Calculated properties

PET-OMAD-S (machine-learned potential) run on Cu1 Ga3 Sc2 in P3m1, #156 finished: volume = 16.7 Å³/atom
PBEsol run on Cd4 Se5 Sn1 in I4/mmm, #139, +1.5% uniaxial strain along [110] finished: volume = 23.3 Å³/atom
PBEsol run on CZGS in Ama2, #40 finished: volume = 18.5 Å³/atom
GAM run on Mg2TiO4 in Imma, at 8 GPa finished: volume = 10.5 Å³/atom
r²SCAN run on Pb2Cd2STe3 in C2/m finished: volume = 29.4 Å³/atom
PBEsol run on Al5 As2 N3 in C2, #5 finished: volume = 14.3 Å³/atom
HSE06 run on As2 La2 O2 Ti1 Zn1 in P-4m2, #115, +0.75% uniaxial strain along [100] finished: volume = 19.2 Å³/atom
r²SCAN run on HfZrNi2Au in Cmmm, +1% biaxial strain in the (001) plane finished: volume = 16.1 Å³/atom
non-SCC DFTB (tight binding) run on keatite (silicon dioxide), -1.5% uniaxial strain along [110] finished: volume = 13.5 Å³/atom [observed: unstrained SiO2 (P41212): volume 13.34 Å³/atom (diffraction)]
PBEsol run on ordered Cd0.625Hg0.375S in P3m1, #156 finished: volume = 25.1 Å³/atom
optB88-vdW run on carbon dioxide in P42/mnm, #136, at 1.5 GPa finished: volume = 12.4 Å³/atom [observed: CO2 (Pa-3) at ambient pressure: volume 14.82 Å³/atom (150 K, diffraction)]
HSE06 run on Dy1 O1 Sn1 in P4/nmm, #129 (remark: not the ground state) finished: volume = 20.4 Å³/atom
PBEsol run on CaZn2O3 in Immm, at 10 GPa finished: volume = 10.7 Å³/atom
vdW-DF-cx run on ZnAg3 in Pm-3m finished: volume = 16.2 Å³/atom
HSE06 run on Al3 Ba1 Mg1 in I-4m2, #119 finished: volume = 25.1 Å³/atom
r²SCAN run on O9 Pb3 Ti2 Zr1 in Cm, #8 finished: volume = 13.4 Å³/atom
PBEsol run on ordered V3Al0.5Ga0.5 in P-4m2, #115, -1.5% biaxial strain in the (001) plane finished: volume = 13.3 Å³/atom
r²SCAN run on PtPdNi6Si4 in Pm finished: volume = 11.7 Å³/atom
HSE06 run on MgAgAs-type ErNiSb, +2% biaxial strain in the (110) plane finished: volume = 21.2 Å³/atom [observed: unstrained ErNiSb (F-43m): volume 20.55 Å³/atom (diffraction)]
PBEsol run on Cr1 O6 Rh1 Tl1 in P312, #149 finished: volume = 11.5 Å³/atom
PBEsol run on Ir1 O4 Ru1 in Pmn21, #31, +2.4% biaxial strain in the (001) plane finished: volume = 10.6 Å³/atom
LDA run on TiHfTaSe6 in P3m1 finished: volume = 21.0 Å³/atom
HISS run on La1 P1 Sb1 Y1 in R3m, #160 finished: volume = 28.5 Å³/atom
r²SCAN run on Ti2MnIr2PdSn2 in P-4m2 finished: volume = 15.6 Å³/atom
LDA run on Mg1 Te3 Zn2 in Imm2, #44 finished: volume = 28.5 Å³/atom
PET-OMAD-S (machine-learned potential) run on Ge3 Se2 Te1 in P2/m, #10 finished: volume = 22.9 Å³/atom
MACE-MPA-0 (machine-learned potential) run on Al2 Co3 Ta3 in R32, #155 finished: volume = 14.5 Å³/atom
PET-OMAD-S (machine-learned potential) run on niobium monoxide in Pm-3m, #221, +0.75% uniaxial strain along [111] finished: volume = 12.3 Å³/atom [observed: unstrained NbO (Pm-3m): volume 12.44 Å³/atom (diffraction)]
PBEsol run on O8 Sr1 Ti1 V2 in P-3m1, #164 finished: volume = 14.5 Å³/atom
MACE-MPA-0 (machine-learned potential) run on Al1 Br2 Cl2 Cs1 in R3m, #160 finished: volume = 31.0 Å³/atom
PBEsol run on Hf1 Pd1 Si1 in Pnma, #62, -3% biaxial strain in the (001) plane finished: volume = 15.2 Å³/atom [observed: unstrained Hf1 Pd1 Si1 (Pnma): volume 16.05 Å³/atom (diffraction)]
PBEsol run on Ca6 In2 O1 in Fm-3m, #225, -1% biaxial strain in the (110) plane finished: volume = 26.2 Å³/atom